Calculated properties

GGA-PBEsol predicts that TaMnNiRh (space group I-4m2) has an E_f of -0.29 eV per atom.
r²SCAN predicts that LiO₂Cl (space group No. 63) has an average volume per atom of 13.8 A^3/atom. In experiments on LiO2Cl (P42/ncm), the volume is 14.35 Å³/atom (293 K, diffraction).
PET-MAD-S 1.6+D3(BJ) (machine-learned potential) predicts that In₂S₂Se (space group No. 166) has a C44 of 12.87 GPa and a polycrystalline Poisson's ratio ν (Hill average) of 0.279.
r²SCAN gives rock salt ZnS an average volume per atom of 16.2 A^3/atom. Experimentally, ZnS (4-layer polytype, P63mc) has a volume of 19.81 Å³/atom (diffraction).
HSE gives Ga₂Se₂S (space group No. 8) (on the lattice of Sb2Se2S) (remark: doubtful: a control may not isolate what it is meant to, or may not be quite as described) a calculated minimum direct band gap of 1.178 eV and a directional harmonic mean hole mass ⟨1/m_h*⟩⁻¹ of 0.617 m0.
rev-vdW-DF2 gives HgP₂ (space group No. 194) (remark: without LO-TO splitting) a highest optical phonon frequency at Γ of 518 cm⁻¹.
HISS gives Ni3Ag2PtCu9 (space group Cm) a calculated bandgap energy of 0.00 eV.
r²SCAN gives Pb2Cd2SnS5 (space group I4mm) (-0.5% biaxial strain in the (110) plane) an average volume per atom of 24.0 A^3/atom.
PET-OMAD-S (machine-learned potential) predicts that BaSn₂Te₃ (space group No. 164) (P3m1 order with 17% unlike pairs) has an E_f of -0.74 eV per atom.
GGA-PBEsol gives Co₅CuTi₆ (space group No. 65) an average volume per atom of 12.9 A^3/atom.
LDA+U gives PbSrCrSnO₆ (space group No. 216) a degree of spin polarisation around E_F of 86.15 % and a maximum atom-resolved spin moment of 2.472 Bohr magnetons.
DFT-LDA gives La₄BiS₇ (space group No. 115) (at 2 GPa) an average DOS within approximately ±0.4 eV of the Fermi level of 0.214 states/eV per atom.
r²SCAN predicts that Mg₂RhCuO₆ (space group No. 146) has an average volume per atom of 9.9 A^3/atom.
GGA-PBEsol gives MnCoHfSi₂ (space group No. 119) an average volume per atom of 13.4 A^3/atom.
N12 gives Zr₂MgN (space group No. 63) an average DOS within approximately ±0.2 eV of the Fermi level of 0.521 states/eV per atom.
HSE gives Ti₄MnMoNi₂ (space group No. 123) a calculated bandgap energy of 0.00 eV.
r2SCAN+rVV10 predicts that C₁₈H₁₆Cl₂N₄O₂Se₂ (space group No. 2) has an average electron effective mass of 2.02 m0.
GGA-PBEsol predicts that Sc₃Sb₂Se (space group No. 71) has a Debye temperature from elastic wave velocities of 328.1 K.
HISS predicts that C₁₃H₁₀N₄O₅ (space group No. 5) (at 0.5 GPa) has a calculated bandgap energy of 3.20 eV.
DFT-LDA predicts that Pd₂AuMg (space group No. 131) has an average DOS within approximately ±0.4 eV of the Fermi level of 0.306 states/eV per atom.
r²SCAN gives YPd₂Zn (space group No. 194) an average volume per atom of 18.5 A^3/atom.
GW (G0W0@r2SCAN) predicts that Cu3AuS2 (space group R32) has a calculated minimum direct band gap of 1.789 eV.
TM gives MgHgGe2P4 (space group I-4) (+2.4% uniaxial strain along [001], other dimensions held) an average electron effective mass of 0.12 m0.
MGGAC predicts that C₁₀H₁₂N₂O₈S₂ (space group No. 2) (at 1 GPa) has a calculated bandgap energy of 4.30 eV.
WC predicts that Ga₃PAs₂ (space group No. 119) (on the lattice of In3PAs2) has a calculated bandgap energy of 0.00 eV.
SevenNet-0 (machine-learned potential) predicts that LiCe₂OsO₆ (space group No. 14) (remark: without LO-TO splitting) has a highest optical phonon frequency at Γ of 536 cm⁻¹.
WC gives Ir₈Ni (space group No. 139) (+2% biaxial strain in the (110) plane) a reflectance at 589 nm of 76.40 %, a real part of the complex refractive index at 589 nm of 2.709, an extinction coefficient k at 589 nm of 5.671, a real part of the complex refractive index at 193 nm of 0.984 and an extinction coefficient k at 193 nm of 1.819.
rMS-RPBEl predicts that Sc2FeCo (space group P4/mmm) (remark: doubtful: it includes the strain energy of another functional's geometry) has an E_f of -0.11 eV per atom.
r2SCAN-L gives Ag2ZnSiTe4 (space group I-42m) (remark: doubtful: it includes the strain energy of another functional's geometry) an E_f of -0.18 eV per atom.
PET-OMAD-S (machine-learned potential) gives Al2B2N3As (space group R3m) a G_H of 44.74 GPa, a polycrystalline Young's modulus (Hill) of 124.3 GPa, a C11 of 226.7 GPa, a C12 of 214.9 GPa, a C13 of 83.67 GPa and a C33 of 490.3 GPa.
rMS-RPBEl gives Rb₂MgHgF₆ (space group No. 225) an average volume per atom of 17.1 A^3/atom.
HSE predicts that GdAgOSe (space group No. 129) (+1.5% biaxial strain in the (001) plane) has a maximum atom-resolved spin moment of 6.849 Bohr magnetons.